Calculations on RuPd2NiGe2 (ruthenium palladium nickel germanide) [P-4m2, no. 115] with PET-OMat-S (machine-learned potential) yield a Voigt–Reuss–Hill shear modulus of 37.23 GPa, a VRH-averaged elastic modulus E of 103.5 GPa, an elastic stiffness c11 of 177.9 GPa, an elastic stiffness c12 of 126.9 GPa, an elastic stiffness c13 of 143.1 GPa and an elastic stiffness c33 of 269.5 GPa. Calculations on Cs4HfZrIBr11 [Cm, no. 8] with PET-OMat-S+D3(BJ) (machine-learned potential) yield a Voigt–Reuss–Hill shear modulus of 5.51 GPa, a VRH-averaged elastic modulus E of 14.18 GPa, a highest Γ-point phonon frequency of the simulation cell of 237.4 cm⁻¹, a ΔH_mix relative to Cs4HfZrI12 (R-3m) and Cs4HfZrBr12 (R-3m) of 3.018 meV atom⁻¹, a ν_VRH of 0.288 and a v_L (polycrystal) of 2.015 km s⁻¹. When InAs (F-43m) is measured, the shear modulus is 28 GPa, the Young's modulus is 76 GPa (polycrystal), the C11 is 83.29 GPa (zincblende, 298 K, n-type, ultrasound), the C12 is 45.3 GPa, the C44 is 39.6 GPa (cubic ZnS structure) and the Poisson's ratio is 0.3. Calculations on indium monoarsenide with LDA (remark: doubtful) yield a Voigt–Reuss–Hill shear modulus of 20.45 GPa, a VRH-averaged elastic modulus E of 55.11 GPa, an elastic stiffness c11 of 79.58 GPa, an elastic stiffness c12 of 50.41 GPa, an elastic stiffness c44 of 25.66 GPa and a ν_VRH of 0.347. With MACE-MPA-0 (machine-learned potential), we obtain for intermetallic NiAg2Al5 [Pmm2, no. 25] a Voigt–Reuss–Hill shear modulus of 27.68 GPa and a VRH-averaged elastic modulus E of 75.54 GPa. When CdS (P63mc) is measured, the Young's modulus is 41 GPa (polycrystal, 298 K) and the Poisson's ratio is 0.364 (isotropic average of measured elastic constants). When CdS (hexagonal, P63mc) is measured, the shear modulus is 15 GPa (polycrystal, 293 K). Calculations on NaCl-type cadmium monosulfide with MACE-MPA-0 (machine-learned potential) yield a Voigt–Reuss–Hill shear modulus of 30.65 GPa, a VRH-averaged elastic modulus E of 80.40 GPa, an elastic stiffness c11 of 113.3 GPa, an elastic stiffness c12 of 50.06 GPa, an elastic stiffness c44 of 30.01 GPa and a ν_VRH of 0.312. Calculations on InGa2Al2AsP4 [Cm, no. 8] with MACE-MPA-0 (machine-learned potential) yield a Voigt–Reuss–Hill shear modulus of 39.79 GPa, a VRH-averaged elastic modulus E of 102.9 GPa, a highest Γ-point phonon frequency of the simulation cell of 413.3 cm⁻¹, a ΔH_mix relative to InGa2Al2As5 (Cm) and InGa2Al2P5 (Cm) of -0.980 meV atom⁻¹, a ν_VRH of 0.293 and a Vickers hardness (empirical model) of 6.008 GPa. Calculations on GaAlNP [P3m1, no. 156] with PET-MAD-S 1.6 (machine-learned potential) yield a Voigt–Reuss–Hill shear modulus of 63.80 GPa, a VRH-averaged elastic modulus E of 162.1 GPa, an elastic stiffness c11 of 194.2 GPa, an elastic stiffness c12 of 68.72 GPa, an elastic stiffness c13 of 69.21 GPa and an elastic stiffness c33 of 267.5 GPa. Calculations on TiV7Al4C4 [Pm] with PET-MAD-S 1.6 (machine-learned potential) yield a Voigt–Reuss–Hill shear modulus of 130.8 GPa, a VRH-averaged elastic modulus E of 309.2 GPa and a ν_VRH of 0.182. Calculations on In2AlGaO6 (indium aluminum gallium oxide) [R3, no. 146] with PBEsol yield a Voigt–Reuss–Hill shear modulus of 86.79 GPa, a VRH-averaged elastic modulus E of 224.1 GPa, a highest Γ-point phonon frequency of the simulation cell of 652.8 cm⁻¹, a ΔH_mix relative to InGaO3 (R3c) and InAlO3 (R3c) of 3.729 meV atom⁻¹, a ν_VRH of 0.291 and a v_L (polycrystal) of 6.681 km s⁻¹. Calculations on Sb4Se5S [Pmn21, no. 31] with SevenNet-0+D3(BJ) (machine-learned potential) yield a Voigt–Reuss–Hill shear modulus of 12.41 GPa, a VRH-averaged elastic modulus E of 32.57 GPa, a highest Γ-point phonon frequency of the simulation cell of 258.6 cm⁻¹, a ΔH_mix relative to Sb2Se3 (Pnma) and Sb2S3 (Pnma) of 3.349 meV atom⁻¹ and a ν_VRH of 0.312. With SevenNet-0 (machine-learned potential), we obtain for Hf4Ti3N7 [R-3m] a Voigt–Reuss–Hill shear modulus of 108.0 GPa, a VRH-averaged elastic modulus E of 286.9 GPa, an elastic stiffness c11 of 414.9 GPa, an elastic stiffness c12 of 202.9 GPa, an elastic stiffness c13 of 227.0 GPa and an elastic stiffness c33 of 363.6 GPa. Calculations on HfNiSi2 (hafnium nickel silicide) [Pmn21, no. 31] with SevenNet-l3i5 (machine-learned potential) yield a Voigt–Reuss–Hill shear modulus of 33.21 GPa and a VRH-averaged elastic modulus E of 92.81 GPa. With MACE-MPA-0 (machine-learned potential), we obtain for Zr10SiAsSb6 [P-31m, no. 162] a Voigt–Reuss–Hill shear modulus of 73.38 GPa, a VRH-averaged elastic modulus E of 184.6 GPa, a highest Γ-point phonon frequency of the simulation cell of 313.8 cm⁻¹, a ΔH_mix relative to Zr5SiSb3 (P63/mcm) and Zr5AsSb3 (P63/mcm) of -1.314 meV atom⁻¹, a ν_VRH of 0.258 and a v_L (polycrystal) of 5.440 km s⁻¹. With PET-OMAD-S+D3(BJ) (machine-learned potential), we obtain for CdZnCl4 (cadmium zinc chloride) [C2/m, no. 12] a Voigt–Reuss–Hill shear modulus of 13.79 GPa and a VRH-averaged elastic modulus E of 35.58 GPa. Measurements on PbS (Fm-3m) find a shear modulus of 27.9 GPa (isotropic average of measured elastic constants), a Young's modulus of 84 GPa (cubic, polycrystal, 293 K), a C11 of 127 GPa (rock salt, 300 K), a C12 of 29.8 GPa (cubic), a C44 of 25 GPa (single crystal) and a Poisson's ratio of 0.27 (295 K, Voigt-Reuss-Hill average of measured elastic constants). With MACE-MPA-0 (machine-learned potential), we obtain for galena (PbS) [Fm-3m] a Voigt–Reuss–Hill shear modulus of 25.23 GPa, a VRH-averaged elastic modulus E of 64.80 GPa, an elastic stiffness c11 of 112.9 GPa, an elastic stiffness c12 of 18.52 GPa, an elastic stiffness c44 of 16.14 GPa and a ν_VRH of 0.284. With MACE-MPA-0 (machine-learned potential), we obtain for Sb4Se3Te3 [C2/m, no. 12] a Voigt–Reuss–Hill shear modulus of 9.96 GPa and a VRH-averaged elastic modulus E of 24.45 GPa. In the lab, NbN (hexagonal epsilon-NbN, P63/mmc) shows a shear modulus of 200.5 GPa (ceramic, 300 K, ultrasonic interferometry). In the lab, NbN (hexagonal) shows a Young's modulus of 480 GPa. Calculations on WC-type niobium(III) nitride [P-6m2, no. 187] with MACE-MPA-0 (machine-learned potential) yield a Voigt–Reuss–Hill shear modulus of 177.5 GPa, a VRH-averaged elastic modulus E of 465.1 GPa, an elastic stiffness c11 of 658.7 GPa, an elastic stiffness c12 of 277.7 GPa, an elastic stiffness c13 of 252.7 GPa and an elastic stiffness c33 of 798.3 GPa. Calculations on Sr2Ca4SnGeO2 [Cmmm] with PBEsol (remark: doubtful) yield a Voigt–Reuss–Hill shear modulus of 46.10 GPa, a VRH-averaged elastic modulus E of 108.8 GPa, a ν_VRH of 0.180, a v_L (polycrystal) of 5.372 km s⁻¹, a shear sound speed (polycrystalline) of 3.356 km s⁻¹ and an elastic Debye temperature θ_D of 388.9 K. With PBEsol, we obtain for Pd4Ni2Ge3 [Amm2] a Voigt–Reuss–Hill shear modulus of 49.75 GPa, a VRH-averaged elastic modulus E of 137.0 GPa and a ν_VRH of 0.377. With PET-OMat-S (machine-learned potential), we obtain for GaAlPSb [R3m, no. 160] a Voigt–Reuss–Hill shear modulus of 31.24 GPa, a VRH-averaged elastic modulus E of 79.04 GPa, an elastic stiffness c11 of 98.58 GPa, an elastic stiffness c12 of 33.08 GPa, an elastic stiffness c13 of 30.97 GPa and an elastic stiffness c33 of 118.3 GPa. With PET-MAD-S 1.6 (machine-learned potential), we obtain for Al3In [I4/mmm] a Voigt–Reuss–Hill shear modulus of 13.44 GPa, a VRH-averaged elastic modulus E of 38.07 GPa, an elastic stiffness c11 of 84.59 GPa, an elastic stiffness c12 of 73.46 GPa, an elastic stiffness c13 of 69.41 GPa and an elastic stiffness c33 of 91.62 GPa. With SevenNet-l3i5 (machine-learned potential), we obtain for Pb5SSe4 [Immm, no. 71] a Voigt–Reuss–Hill shear modulus of 21.84 GPa, a VRH-averaged elastic modulus E of 56.70 GPa, a ν_VRH of 0.298, a v_L (polycrystal) of 3.122 km s⁻¹, a shear sound speed (polycrystalline) of 1.673 km s⁻¹ and an elastic Debye temperature θ_D of 180.1 K. Calculations on Pt2GeSi [Pmma, no. 51] with PET-OMat-S (machine-learned potential) yield a Voigt–Reuss–Hill shear modulus of 46.93 GPa and a VRH-averaged elastic modulus E of 127.9 GPa. With PBE, we obtain for Ga2PSb [C2] a Voigt–Reuss–Hill shear modulus of 35.74 GPa, a VRH-averaged elastic modulus E of 88.39 GPa, a ν_VRH of 0.236, a v_L (polycrystal) of 4.637 km s⁻¹, a shear sound speed (polycrystalline) of 2.724 km s⁻¹ and an elastic Debye temperature θ_D of 306.7 K. With GFN1-xTB (tight binding), we obtain for Ga6BiPO14 [R3m] a Voigt–Reuss–Hill shear modulus of 32.36 GPa, a VRH-averaged elastic modulus E of 86.69 GPa, an elastic stiffness c11 of 156.8 GPa, an elastic stiffness c12 of 78.61 GPa, an elastic stiffness c13 of 52.03 GPa and an elastic stiffness c33 of 138.7 GPa. With PBEsol, we obtain for Mg3Zn2O5 [C2/m] a Voigt–Reuss–Hill shear modulus of 96.45 GPa, a VRH-averaged elastic modulus E of 242.9 GPa, a ν_VRH of 0.259, a v_L (polycrystal) of 7.734 km s⁻¹ and a shear sound speed (polycrystalline) of 4.409 km s⁻¹. Calculations on In5As4Sb [Cm] with PET-MAD-S 1.6+D3(BJ) (machine-learned potential) yield a Voigt–Reuss–Hill shear modulus of 23.10 GPa, a VRH-averaged elastic modulus E of 60.68 GPa, a ν_VRH of 0.313 and a Vickers hardness (empirical model) of 3.488 GPa. With SevenNet-0+D3(BJ) (machine-learned potential), we obtain for Li8Ge2SO7 [Pm] a Voigt–Reuss–Hill shear modulus of 36.79 GPa, a VRH-averaged elastic modulus E of 94.29 GPa, a highest Γ-point phonon frequency of the simulation cell of 728.3 cm⁻¹, a ΔH_mix relative to Li4GeO4 (Cmcm) and Li4GeS4 (Cmcm) of 49.36 meV atom⁻¹, a ν_VRH of 0.281 and a v_L (polycrystal) of 6.318 km s⁻¹. Calculations on Sc2O2Se [I4/mmm] with PBEsol yield a Voigt–Reuss–Hill shear modulus of 35.69 GPa, a VRH-averaged elastic modulus E of 96.24 GPa and a ν_VRH of 0.348. With MACE-MPA-0+D3(BJ) (machine-learned potential), we obtain for SiGe3N4O2 [P1, no. 1] a Voigt–Reuss–Hill shear modulus of 61.14 GPa, a VRH-averaged elastic modulus E of 149.5 GPa, a highest Γ-point phonon frequency of the simulation cell of 931.8 cm⁻¹ and a ΔH_mix relative to Si2N2O (Cmc21) and Ge2N2O (Cmc21) of 1.532 meV atom⁻¹. With MEAM (force field), we obtain for intermetallic MnFe6 [C2/m, no. 12] a Voigt–Reuss–Hill shear modulus of 82.21 GPa, a VRH-averaged elastic modulus E of 211.5 GPa, a ν_VRH of 0.286, a v_L (polycrystal) of 5.924 km s⁻¹, a shear sound speed (polycrystalline) of 3.240 km s⁻¹ and an elastic Debye temperature θ_D of 472.3 K. Experiment gives Si2N2O (Cmc21) a shear modulus of 90.6 GPa (polycrystal, 100% dense, ultrasonic pulse-echo overlap and resonance), a Young's modulus of 216.5 GPa (polycrystal, 100% dense, ultrasonic pulse-echo overlap and resonance) and a Poisson's ratio of 0.2 (polycrystal, 100% dense, ultrasonic pulse-echo overlap and resonance). Calculations on Si2N2O [Cmc21] with r2SCAN yield a Voigt–Reuss–Hill shear modulus of 101.9 GPa, a VRH-averaged elastic modulus E of 244.6 GPa, a ν_VRH of 0.200, a v_L (polycrystal) of 9.846 km s⁻¹, a shear sound speed (polycrystalline) of 6.029 km s⁻¹ and an elastic Debye temperature θ_D of 868.7 K.